First-principles data

## yttrium molybdenum selenide YMoSe$_3$ (No. 156)
DFT-LDA results
magnetic moment per atom: 0.17 Bohr magnetons per atom

## Hf$_4$CN$_3$ (No. 221), neutral Hf-site vacancy (next to 6 N), 32-atom cell, μ$_i$ = μ$_i$(pure element)
GGA-PBEsol results
remark: doubtful: it includes the strain energy of another functional's geometry
defect formation energy: 3.14 eV

## α-Co (No. 194), substitutional Au, 6.25% Au doping
GGA-PBEsol results
density of electronic states g(E) within roughly 0.4 eV on either side of the Fermi level: 0.952 states/eV per atom
spin polarization around the Fermi energy: -55.42 %
total magnetic moment per cell: 23.83 μB
highest spin moment of any atom: 1.615 μB

## (010)-oriented In$_2$Ga$_3$As$_4$Sb surface (No. 8), 4.2 Å thick film
revTPSS results
remark: doubtful: it includes the strain energy of another functional's geometry
E$_{surf}$: 0.41 J/m2

## (010)-oriented marcasite-type OsP$_2$ surface, 11.8 Å thick film
r²SCAN results
electron affinity χ: 4.83 eV

## Ga2TeSe, sheet
SCAN results
remark: doubtful
electron affinity χ: 3.95 eV

## Ni$_3$In intermetallic (No. 221)
GGA-PBE results
a-axis lattice constant: 3.745 Å
measured: a = 3.75 Å (powder)

## NbTiAl10 (P312), Sn substituting for Al (site 2 of 5), 1 in 30
DFT-LDA results
density of electronic states g(E) within roughly 0.4 eV on either side of the Fermi level: 0.581 states/eV per atom